First-principles data

Calculations on CdS in P63mc (at 1.5 GPa) with DFT (PBE) yield a lattice constant a of 4.155 Å, a lattice constant c of 33.90 Å, a density of 4.732 g/cm³, a mean distance to the nearest neighbour of 2.544 Å, a shortest distance from S to its first shell of neighbours of 2.543 Å and a longest distance from S to its first shell of neighbours of 2.545 Å. Experimentally, CdS (hexagonal, P63mc) at ambient pressure has a density of 4.82 g/cm³ (298 K).

Calculations on Ba₄CrTaO₈ in No. 65 with PBE+U yield a lattice constant a of 5.755 Å, a lattice constant b of 13.48 Å and a lattice constant c of 5.749 Å.

Calculations on Y₂HfTiO₇ in No. 8 (pressure: 10 GPa) with DFT (r2SCAN) yield a lattice constant a of 25.00 Å, a lattice constant b of 3.683 Å, a lattice constant c of 5.639 Å, a density of 6.606 g/cm³, a mean distance to the nearest neighbour of 1.966 Å and a shortest distance from Y to its first shell of neighbours of 2.187 Å.

Calculations on Sm3MnAu5 in R-3 with DFT (PBE) yield a lattice constant a of 8.671 Å and a lattice constant c of 18.54 Å.

Calculations on Co₂PtNiGe₈ in No. 12 ((001)-plane biaxial strain: +1.6%) with DFT (r2SCAN) yield a lattice constant a of 13.64 Å, a lattice constant b of 4.101 Å, a lattice constant c of 6.894 Å, a density of 8.342 g/cm³, a mean distance to the nearest neighbour of 2.440 Å and a shortest distance from Pt to its first shell of neighbours of 2.565 Å.

With DFT (PBEsol), we obtain for ordered InP₀.₇₅As₀.₂₅ in No. 166 ((101̄0)-plane biaxial strain: -1.6%) a lattice constant a of 3.921 Å, a lattice constant c of 37.66 Å, a density of 6.333 g/cm³, a mean distance to the nearest neighbour of 2.714 Å, a shortest distance from P to its first shell of neighbours of 2.697 Å and a longest distance from P to its first shell of neighbours of 2.777 Å.

With DFT (PBE), we obtain for MoAl₂ in No. 141 (pressure: 2 GPa) a lattice constant a of 3.881 Å, a lattice constant c of 23.94 Å, a density of 5.523 g/cm³, a mean distance to the nearest neighbour of 2.632 Å, a shortest distance from Al to its first shell of neighbours of 2.628 Å and a longest distance from Al to its first shell of neighbours of 2.873 Å.

Calculations on HfMn₂ in No. 194 ((112̄0)-plane biaxial strain: -2%) with DFT (LDA) yield a lattice constant a of 4.742 Å, a lattice constant c of 7.793 Å, a density of 12.34 g/cm³, a mean distance to the nearest neighbour of 2.466 Å, a shortest distance from Hf to its first shell of neighbours of 2.734 Å and a longest distance from Hf to its first shell of neighbours of 2.954 Å. In the lab, unstrained HfMn2 (P63/mmc) shows a = 4.995, c = 8.213 Å (diffraction).

With DFT (PBE), we obtain for TiNbO₄ in No. 119 a lattice constant a of 3.925 Å, a lattice constant c of 9.791 Å, a density of 4.508 g/cm³ and a mean distance to the nearest neighbour of 2.006 Å.

With DFT (r2SCAN), we obtain for ordered Sn₀.₅Ge₀.₅Te in No. 123 ((001)-plane biaxial strain: +2%) a lattice constant a of 4.459 Å, a lattice constant c of 6.178 Å, a density of 6.037 g/cm³, a mean distance to the nearest neighbour of 3.089 Å, a shortest distance from Te to its first shell of neighbours of 3.089 Å and a longest distance from Te to its first shell of neighbours of 3.153 Å.

With DFT (PBEsol), we obtain for post-perovskite calcium iridate ((001)-plane biaxial strain: +1.6%) a lattice constant a of 3.227 Å, a lattice constant b of 9.835 Å, a lattice constant c of 7.191 Å, a density of 8.158 g/cm³, a mean distance to the nearest neighbour of 2.072 Å and a shortest distance from O to its first shell of neighbours of 1.965 Å. In the lab, CaIrO3 (Cmcm) shows a = 3.135, b = 9.877, c = 7.296 Å (100 K, diffraction, on the paper's own axes).

Calculations on ordered InP₀.₂₅As₀.₅Sb₀.₂₅ in No. 160 with DFT (PBE) yield a lattice constant a of 4.413 Å, a lattice constant c of 43.36 Å, a density of 5.191 g/cm³, a mean distance to the nearest neighbour of 2.668 Å, a shortest distance from P to its first shell of neighbours of 2.577 Å and a longest distance from P to its first shell of neighbours of 2.660 Å.

With DFT (LDA), we obtain for TiO2(B) in C2/m (-3% biaxial strain in the (001) plane) a lattice constant a of 11.71 Å, a lattice constant b of 3.594 Å, a lattice constant c of 6.637 Å, a density of 3.959 g/cm³, a mean distance to the nearest neighbour of 1.816 Å and a shortest distance from Ti to its first shell of neighbours of 1.756 Å. In experiments on TiO2 (C2/m), a = 12.179, b = 3.741, c = 6.525 Å (powder, diffraction, on the paper's own axes). In experiments on unstrained TiO2 (TiO2(B), monoclinic, C2/m), the density is 3.73 g/cm³.

Calculations on KLaHf₂O₆ in No. 123 with DFT (PBE) yield a lattice constant a of 4.127 Å, a lattice constant c of 8.331 Å, a density of 7.382 g/cm³ and a mean distance to the nearest neighbour of 2.230 Å.

Calculations on LaCrGe₃ in No. 194 ((0001)-layered antiferromagnetic order) with DFT (PBE) yield a lattice constant a of 6.217 Å, a lattice constant c of 5.814 Å, a density of 6.975 g/cm³ and a mean distance to the nearest neighbour of 2.647 Å. When LaCrGe3 (P63/mmc) is measured, a = 6.198, c = 5.765 Å (polycrystal, 295 K, powder X-ray diffraction).

Calculations on GeSc₂TeS₃ in No. 44 ((001)-plane biaxial strain: +2.4%) with DFT (LDA) yield a lattice constant a of 5.460 Å, a lattice constant b of 5.508 Å, a lattice constant c of 10.26 Å, a density of 4.159 g/cm³, a mean distance to the nearest neighbour of 2.471 Å and a shortest distance from Te to its first shell of neighbours of 2.768 Å.